Computed values

Within r²SCAN, Cu3PSSe3 (Cm) is found to have a mean atomic volume of 19.6 A^3/atom.
Within LDA, LaFeCN (P4/nmm) (at 15 GPa) is found to have a density of states within about 0.2 eV of the Fermi energy of 0.380 states/eV per atom.
Within PBEsol, PdTeSe (Pmn2₁, no. 31) is found to have a calculated band gap of 0.00 eV.
Cd₃Mg₂Te₅ (R3m, no. 160) (+0.8% equibiaxial strain in (0001)) was studied in LAK, where its calculated band gap equals 1.76 eV. When Cd0.6Mg0.4Te (alloy, F-43m) is measured, the band gap is 2.35 eV (film, 5 K).
Ga₅AlN₄Sb₂ (P3m1, no. 156) was studied in PET-OMAD-S (machine-learned potential) (remark: without LO-TO splitting), where its maximum zone-center phonon frequency (no LO-TO splitting) equals 669 cm-1.
AlNi₂Cu₅ (C2/m, no. 12) was studied in PBEsol, where its mean atomic volume equals 11.3 A^3/atom.
Within EAM (force field), AlPd2Cu (P4/mmm) (remark: doubtful: it relaxed to a cell whose proportions differ from the given one's by over 8%) is found to have a mean atomic volume of 14.6 A^3/atom.
Within LDA, FePtNi₂ (P4/mmm, no. 123) (remark: doubtful) is found to have an average band velocity magnitude at EF of 2.684 10⁵ m/s.
Within PET-OMat-S (machine-learned potential), IrCoNi₄Al₆ (I4mm, no. 107) is found to have a mean atomic volume of 12.3 A^3/atom.
Fe₂YO (Imma, no. 74) (ε = -1.5% along [010], all other strain components zero) was studied in r²SCAN, where its density of states within about 0.2 eV of the Fermi energy equals 0.633 states/eV per atom, its spin polarization near EF equals 21.79 % and its highest spin moment of any atom equals 2.160 μ_B.
Within PBEsol, Au₂Bi₃ (P6₃/mmc, no. 194) is found to have a mean atomic volume of 26.7 A^3/atom.
Cs₂NaZnF₆ (Fm3̄m, no. 225) (+0.5% equibiaxial strain in (111)) was studied in PBEsol, where its calculated band gap equals 0.00 eV.
Within HSE06, Mg₄ZnS₅ (R3m, no. 160) (+1.5% uniaxial deformation along [112̄0]) is found to have a unit-cell edge length a of 3.958 Å, a c of 48.51 Å, a ρ of 2.418 g/cm^3, a mean distance to the closest neighbouring atom of 2.417 Å, a distance from sulfur to the closest atom in its first coordination shell of 2.350 Å and a distance from sulfur to the furthest atom in its first coordination sphere of 2.453 Å.
Within WC, NpNi₂Si₂ (I4/mmm, no. 139) (+2.25% equibiaxial strain in (110)) is found to have a highest spin moment of any atom of 3.309 μ_B.
Within SevenNet-l3i5 (machine-learned potential), LiUO₃ (R3̄c, no. 167) (remark: without LO-TO splitting) is found to have a maximum zone-center phonon frequency (no LO-TO splitting) of 579 cm-1.
Within LDA, In₂TeSe (P6₃mc, no. 186) is found to have a mean atomic volume of 30.7 A^3/atom.